{"formula": "La2S3", "sg": "R-3c", "xc": "PBEsol", "mean atomic volume [A^3/atom]": 28.5, "experiment": "La2S3 (Pnma): volume = 25.78 Å³/atom (diffraction)"}
{"formula": "Y2Pt2Sn3", "sg": "P-1", "xc": "PBEsol", "mean atomic volume [A^3/atom]": 21.9}
{"formula": "Ti5Rh4Pd", "sg": "P4/mmm, #123", "xc": "r²SCAN+D3(BJ)", "mean atomic volume [A^3/atom]": 14.6}
{"formula": "MgAl2SnO6", "sg": "R3, #146", "xc": "LDA", "mean atomic volume [A^3/atom]": 9.6}
{"formula": "Sc3TiCo16Au4", "sg": "P-43m, #215", "xc": "r2SCAN", "remark": "doubtful", "mean atomic volume [A^3/atom]": 13.2}
{"formula": "ThPbBr6", "sg": "P-31c, #163", "xc": "r²SCAN+rVV10", "mean atomic volume [A^3/atom]": 35.8}
{"formula": "PdNi2", "sg": "Immm, #71", "xc": "PBEsol", "mean atomic volume [A^3/atom]": 11.9}
{"formula": "Sc2RhGeSi", "sg": "C2/m", "xc": "r2SCAN", "mean atomic volume [A^3/atom]": 17.4}
{"formula": "Zr5NbB3C2", "sg": "C2/m, #12", "xc": "HSE03", "mean atomic volume [A^3/atom]": 14.6}
{"formula": "Rb2BaCd2Se2S2", "sg": "Cm, #8", "xc": "r2SCAN", "mean atomic volume [A^3/atom]": 32.7}
{"formula": "CsRb3Gd4Se8", "sg": "R-3m, #166", "xc": "HISS", "mean atomic volume [A^3/atom]": 31.8}
{"formula": "W2Mo3S2Se8", "sg": "Cm, #8", "xc": "r²SCAN+D3(BJ)", "mean atomic volume [A^3/atom]": 20.0}
{"formula": "Sr2SbSnP", "sg": "P21/m", "xc": "PBEsol", "mean atomic volume [A^3/atom]": 32.4}
{"formula": "La8Sb3As2S3", "sg": "C2/m, #12", "xc": "LDA", "mean atomic volume [A^3/atom]": 28.5}
{"formula": "FeNb2S6", "sg": "Cm, #8", "xc": "r²SCAN+D3(BJ)", "mean atomic volume [A^3/atom]": 18.2}
{"formula": "InAl2C", "sg": "C2/m, #12", "xc": "r2SCAN", "mean atomic volume [A^3/atom]": 16.0}
{"formula": "Pb6Sn6S8Te3Se", "sg": "Cm", "xc": "PBEsol", "mean atomic volume [A^3/atom]": 26.6}
{"formula": "BAl4PSb4", "sg": "Cm", "xc": "PBEsol", "mean atomic volume [A^3/atom]": 25.2}
{"formula": "Mn3Au4", "sg": "I4/mmm", "xc": "PET-OMat-S (machine-learned potential)", "remark": "not the ground state", "mean atomic volume [A^3/atom]": 16.7}
{"formula": "Sr2MgNiIn6", "sg": "P-3m1, #164", "xc": "SevenNet-0 (machine-learned potential)", "mean atomic volume [A^3/atom]": 26.4}
{"formula": "Zn4SeTe3", "sg": "Cm", "xc": "PBEsol", "mean atomic volume [A^3/atom]": 26.5}
{"formula": "ZrTi3PdAu", "sg": "I4/mmm, #139", "xc": "HSE06", "remark": "doubtful: it relaxed to a cell whose proportions differ from the given one's by over 8%", "mean atomic volume [A^3/atom]": 17.5}
{"formula": "CrMnAl2", "sg": "P4mm, #99", "xc": "PBEsol", "mean atomic volume [A^3/atom]": 12.4}
{"formula": "InGaAl2P2Sb2", "sg": "Cm, #8", "xc": "r²SCAN+rVV10", "mean atomic volume [A^3/atom]": 25.6}
{"formula": "ScNaV2O7", "sg": "C2, #5", "xc": "PET-OMat-S (machine-learned potential)", "mean atomic volume [A^3/atom]": 14.2}
{"formula": "Ti2CoIn", "sg": "C2/m, #12", "xc": "r2SCAN", "mean atomic volume [A^3/atom]": 16.7}
{"formula": "IrRh3", "sg": "Pm-3m, #221", "xc": "r²SCAN+SOC", "mean atomic volume [A^3/atom]": 13.8}
{"formula": "MnFe3Ni", "sg": "R3m, #160", "xc": "PBEsol", "remark": "doubtful", "mean atomic volume [A^3/atom]": 10.2}
{"formula": "Zr2RuGa3", "sg": "P6_3/mmc, #194", "xc": "r2SCAN", "mean atomic volume [A^3/atom]": 16.7}
{"formula": "Cd2SSe", "sg": "Pmmn, #59", "xc": "r2SCAN", "mean atomic volume [A^3/atom]": 21.6}
{"formula": "SrCa3Zn2", "sg": "P4mm, #99", "xc": "PBEsol", "mean atomic volume [A^3/atom]": 30.5}
{"formula": "SiGe3O8", "sg": "Cc", "xc": "SevenNet-l3i5+D3(BJ) (machine-learned potential)", "mean atomic volume [A^3/atom]": 12.9}